Computed values

formula; space group; system; method; result; expt.
Ga3AlO6; Cm; N substituting for O (site 2 of 6), 1 in 18; HSE06@PBE; "theoretical largest eigenvalue gap in the neighborhood of the Fermi level 3.452 eV; theoretical highest occupied to lowest unoccupied eigenvalue gap 3.452 eV; net spin magnetic moment per cell 1 μ_B; maximum spin magnetic moment on a single atom 0.297 μ_B"; Al0.5Ga1.5O3 (alloy, monoclinic beta, C2/m): band gap 5.15 eV (film, XPS energy loss onset)
emplectite CuBiS2; -; neutral vacancy on the Bi sublattice, 32 atoms per supercell; r2SCAN+D3(BJ)-ATM; "theoretical largest eigenvalue gap in the neighborhood of the Fermi level 0.493 eV; theoretical highest occupied to lowest unoccupied eigenvalue gap 0.000 eV"; undoped CuBiS2 (Pnma): band gap 1.65 eV (approximate value)
marcasite-type OsAs2; -; at a (010) biaxial strain of +0.5%; DFT-PBEsol; "theoretical largest eigenvalue gap in the neighborhood of the Fermi level 0.646 eV; theoretical highest occupied to lowest unoccupied eigenvalue gap 0.646 eV"; unstrained OsAs2 (Pnnm): optical gap 0.9 eV (298 K, diffuse reflectance)
2H-SnS2; P-3m1; P substituting for S, 1 in 18; DFT (LDA); "theoretical largest eigenvalue gap in the neighborhood of the Fermi level 0.474 eV; theoretical highest occupied to lowest unoccupied eigenvalue gap 0.000 eV"; undoped SnS2 (P-3m1): band gap 2.31 eV
rhombohedral Mg2Zn5O7; R3m, No. 160; neutral vacancy on the O sublattice (site 6 of 7), 42 atoms per supercell; DFT-PBEsol; "theoretical largest eigenvalue gap in the neighborhood of the Fermi level 0.890 eV; theoretical highest occupied to lowest unoccupied eigenvalue gap 0.890 eV"; -
orthorhombic carborundum; Amm2, No. 38; +3% biaxial strain in the (001) plane, indexed on the ordered cell; GFN1-xTB (tight binding); "theoretical largest eigenvalue gap in the neighborhood of the Fermi level 0.929 eV; theoretical highest occupied to lowest unoccupied eigenvalue gap 0.929 eV"; unstrained SiC (4H, P63mc): band gap 3.27 eV (298 K)
antifluorite dilithium selenide; -; -; DFT-r2SCAN; "theoretical largest eigenvalue gap in the neighborhood of the Fermi level 3.484 eV; theoretical highest occupied to lowest unoccupied eigenvalue gap 3.484 eV"; -
triclinic Al4PAsSb2; P1, No. 1; -; DFT-r2SCAN; "theoretical largest eigenvalue gap in the neighborhood of the Fermi level 0.857 eV; theoretical highest occupied to lowest unoccupied eigenvalue gap 0.857 eV"; -